- AlB₂N₂P (#156): DFT-LDA density of states within about 0.2 eV of the Fermi level 0.125 states/eV per atom
- rock-salt hafnium carbide: optB88-vdW density of states within about 0.2 eV of the Fermi level 0.135 states/eV per atom, shear modulus (Hill average) 188.3 GPa, Young's modulus (Hill average) 448.4 GPa, elastic constant C11 513.8 GPa, elastic constant C12 105.0 GPa, elastic constant C44 178.3 GPa; vs observed: shear modulus = 179 GPa (ceramic, 298 K, self-bonded sintered compact), Young's modulus = 464 GPa, C11 = 500 GPa, C12 = 114 GPa (B1 NaCl, 298 K), C44 = 180 GPa
- Ge₂SbGaTe₅ (#156), (0001) biaxial strain, ε = +1.5%: DFT-LDA (remark: doubtful) density of states within about 0.2 eV of the Fermi level 0.261 states/eV per atom
- Ti4CN3 (Cmmm), +1% biaxial strain in the (100) plane, other dimensions held: GGA-PBEsol density of states within about 0.2 eV of the Fermi level 0.367 states/eV per atom, energy relative to the unstrained cell 3.942 meV/atom, mean in-plane stress, positive in tension 6.822 GPa
- TiIrO3 (R3c): GGA-PBE density of states within about 0.2 eV of the Fermi level 0.631 states/eV per atom, spin polarisation near the Fermi level 68.21 %, largest spin moment on one atom 0.516 μB
- L12 FePt3 (Pm-3m): r²SCAN (remark: not the ground state) density of states within about 0.2 eV of the Fermi level 0.768 states/eV per atom, spin polarisation near the Fermi level -21.40 %, largest spin moment on one atom 3.523 μB; vs observed: ordered moment = 3.3 μB (for Fe, neutron diffraction)
- MgAg₂In (#225), in the LiAg₂In lattice: rVV10 density of states within about 0.2 eV of the Fermi level 0.204 states/eV per atom, mean Fermi velocity 14.36 10⁵ m/s
- AgAuCuSn (#156), (0001) biaxial strain, ε = -1%: DFT-LDA density of states within about 0.2 eV of the Fermi level 0.401 states/eV per atom, mean Fermi velocity 8.907 10⁵ m/s
- AuLi₂AsTe₄ (#111): revPBE density of states within about 0.2 eV of the Fermi level 0.342 states/eV per atom
- body-centered cubic gold: PW91 density of states within about 0.2 eV of the Fermi level 0.271 states/eV per atom, mean Fermi velocity 14.60 10⁵ m/s
- BaMg2Al2 (Cm): GGA-PBE density of states within about 0.2 eV of the Fermi level 0.527 states/eV per atom
- Hf₂TiSe₄Te₂ (#156), (0001) biaxial strain, ε = +2.4%: DFT-LDA (remark: doubtful) density of states within about 0.2 eV of the Fermi level 0.191 states/eV per atom
- HfNb2N3 (I4/mmm), -1% uniaxial strain along [001]: GGA-PBEsol density of states within about 0.2 eV of the Fermi level 0.367 states/eV per atom, energy relative to the unstrained cell 2.079 meV/atom, uniaxial stress, positive in tension -5.876 GPa
- Fe5Co3Ni2 (Cmmm): r²SCAN density of states within about 0.2 eV of the Fermi level 0.868 states/eV per atom, spin polarisation near the Fermi level -71.87 %, largest spin moment on one atom 2.847 μB
- Ti₂NiSi₆ (#71), in the Co₂NiSi₆ lattice: r²SCAN density of states within about 0.2 eV of the Fermi level 0.418 states/eV per atom
- Nb₂S₃Se, ultrathin sheet, +1.2% in-plane biaxial strain: GGA-PBE density of states within about 0.2 eV of the Fermi level 0.890 states/eV per atom, energy relative to the unstrained cell 3.903 meV/atom, mean in-plane stress, positive in tension 1.522 N/m
- gold dioxide (#69), (001) biaxial strain, ε = +1.5%: r2SCAN+rVV10 density of states within about 0.2 eV of the Fermi level 0.777 states/eV per atom, mean Fermi velocity 2.514 10⁵ m/s, energy relative to the unstrained cell 4.068 meV/atom, mean in-plane stress, positive in tension 2.882 GPa
- Th2Ag (I4/mcm): GGA-PBEsol density of states within about 0.2 eV of the Fermi level 1.258 states/eV per atom, shear modulus (Hill average) 28.07 GPa, Young's modulus (Hill average) 75.60 GPa, elastic constant C11 117.7 GPa, elastic constant C12 69.10 GPa, elastic constant C13 63.67 GPa
- tantalum diselenide, ultrathin sheet, uniaxial ΔL/L0 = -1% along the in-plane direction orthogonal to a shortest lattice vector: GGA-PBE density of states within about 0.2 eV of the Fermi level 0.798 states/eV per atom, energy relative to the unstrained cell 0.889 meV/atom, uniaxial stress, positive in tension -0.875 N/m
- WTiO4 (Cmmm), +2.4% uniaxial strain along [010], other dimensions held: GGA-PBEsol density of states within about 0.2 eV of the Fermi level 0.593 states/eV per atom, energy relative to the unstrained cell 8.596 meV/atom, uniaxial stress, positive in tension 10.63 GPa
- Si₂CGe (#156): LAK density of states within about 0.2 eV of the Fermi level 0.089 states/eV per atom
- TaSi (#65), in the ZrSi lattice: DFT-LDA density of states within about 0.2 eV of the Fermi level 0.532 states/eV per atom, mean Fermi velocity 7.279 10⁵ m/s
- VPtTe₄ (#10), (001) biaxial strain, ε = +1%: DFT-LDA density of states within about 0.2 eV of the Fermi level 0.680 states/eV per atom, spin polarisation near the Fermi level 53.84 %, largest spin moment on one atom 1.609 μB
- SnZr₂CGe₂ (#119), (001) biaxial strain, ε = -4.5%: GGA-PBEsol density of states within about 0.2 eV of the Fermi level 0.591 states/eV per atom, energy relative to the unstrained cell 17.87 meV/atom, mean in-plane stress, positive in tension -2.373 GPa
- HfWCN (P3m1): revPBE density of states within about 0.2 eV of the Fermi level 0.366 states/eV per atom, mean Fermi velocity 3.628 10⁵ m/s
- TaNbVN₃ (#156), (0001) biaxial strain, ε = +3.6%: GGA-PBE (remark: doubtful) density of states within about 0.2 eV of the Fermi level 0.170 states/eV per atom
- VPtSSe₃ (#156), (0001) biaxial strain, ε = -0.8%: DFT-LDA density of states within about 0.2 eV of the Fermi level 0.402 states/eV per atom, spin polarisation near the Fermi level 64.37 %, largest spin moment on one atom 1.234 μB
- ZrMoGeSi3 (Amm2), on the lattice of WMoGeSi3: WC density of states within about 0.2 eV of the Fermi level 0.381 states/eV per atom
- CeNiSi₂ (#63): GGA-PBE density of states within about 0.2 eV of the Fermi level 1.195 states/eV per atom
- Mo₃C₂ (#194), in the Ti₃C₂ lattice: AM05 density of states within about 0.2 eV of the Fermi level 0.611 states/eV per atom
- RhCuAl₂ (#99), under biaxial strain of +2% in the (001) plane, other dimensions fixed: BLYP density of states within about 0.2 eV of the Fermi level 0.468 states/eV per atom, mean Fermi velocity 5.065 10⁵ m/s, energy relative to the unstrained cell 8.123 meV/atom, mean in-plane stress, positive in tension 4.235 GPa
- TiNbGe2 (Cmmm), -1.5% biaxial strain in the (001) plane: GGA-PBE density of states within about 0.2 eV of the Fermi level 0.553 states/eV per atom, mean Fermi velocity 4.145 10⁵ m/s, energy relative to the unstrained cell 3.902 meV/atom, mean in-plane stress, positive in tension -2.566 GPa